Simulation summary

r2SCAN+U gives LiMgFeO3 (Imm2) a theoretical density of 4.13 g/cm3 and an energy relative to competing phases of 8 meV/atom.
HSE06 hybrid DFT gives Sr(N3)2 (Fddd) an enthalpy of formation of -0.09 eV per atom. When it is measured, the formation enthalpy is 7.193 kJ/mol (thermochemical measurement).
r2SCAN+rVV10 gives TiTe5 (021) (Cmcm) a surface energy σ of 0.24 J m⁻².
r2SCAN meta-GGA predicts that LaIrO3 (Pnma) has a κ_ph,a (300 K, r2SCAN BTE) of 7.50 W/(m·K), a lattice contribution to the thermal conductivity along b at 300 K (Boltzmann transport, r2SCAN meta-GGA) of 6.00 W/(m·K), a lattice contribution to the c-axis thermal conductivity at 300 K from Boltzmann transport theory at the r2SCAN level of 6.44 W/(m·K), a mean free path above which phonons carry half of the heat at 300 K (Boltzmann transport, r²SCAN) of 25.9 nm, an isotropic average of the lattice thermal conductivity tensor at 300 K without isotopic disorder (phonon Boltzmann equation, r2SCAN meta-GGA) of 6.68 W/(m·K) and a four-phonon scattering fraction for heat-carrying modes at 300 K from the Boltzmann transport equation with r2SCAN of 5.7 %.